First-principles data

Crystal & Space group & System & Method & Volume [Å^3/atom] & measured \\
\hline
Fe2Co3Pt & P-3m1 & - & PBEsol & 12 & - \\
In5B2P5As2 & Imm2 & - & r²SCAN & 22 & - \\
Si2CN4 & Aea2 & -1.5% equibiaxial strain in (010) & HSE06 & 13 & - \\
Ir6Zn3Al2Ga & Cmmm & - & PET-OMat-S (machine-learned potential) & 14 & - \\
PO2 & P2_1/c & - & rev-vdW-DF2 & 13 & - \\
Ag8CuSn3 & P3m1 & - & r²SCAN & 19 & - \\
La2AlTe & R-3m & - & HSE06 & 33 & - \\
MnCdGe2As4 & I-4 & - & MACE-MPA-0 (machine-learned potential) & 25 & - \\
HfZrSn2S8 & C2/m & +2.4% biaxial strain in the (001) plane & SevenNet-l3i5 (machine-learned potential) & 25 & - \\
nickel monosilicide (NiSi) & Pmmn & - & LDA & 11 & NiSi (Pnma): volume 12.10 Å³/atom (diffraction) \\
Sr2HfNiO6 & P4/mmm & P4/mmm-ordered, unlike-pair fraction 33% & r²SCAN & 13 & - \\
Au3AgIn3Sb2 & C222_1 & - & r²SCAN & 24 & - \\
HfV3Al2C2 & P3m1 & - & PBEsol & 13 & - \\
Nb4W5 & P-3m1 & - & r²SCAN & 17 & - \\
Ti2BiAs & R-3m & - & LDA & 19 & - \\
NiRhCu3 & Imm2 & - & SevenNet-l3i5 (machine-learned potential) & 12 & - \\
ordered Hg0.5Zn0.5S0.75Te0.25 & P4mm & - & PBEsol & 21 & - \\
C2F6Hg2O6Se2 & P-1 & at 1.5 gigapascals & optB88-vdW & 14 & - \\
Mg2PdO3 & Immm & - & r²SCAN & 10 & - \\
W4Ru2CoCu & Amm2 & uniaxial strain ε = +1% along [001] & PBEsol & 14 & - \\
TlFeSi3O8 & P-1 & - & PBE+U & 16 & - \\
C9H3Br2NO2S & C2/c & - & HSE06+D3(BJ) & 14 & - \\
BiTlF6 & Fm-3m & uniaxial strain ε = +1.2% along [001] & PET-OMat-S (machine-learned potential) & 22 & - \\
PbHg3Te4 & Cm & - & PET-MAD-S 1.6 (machine-learned potential) & 38 & - \\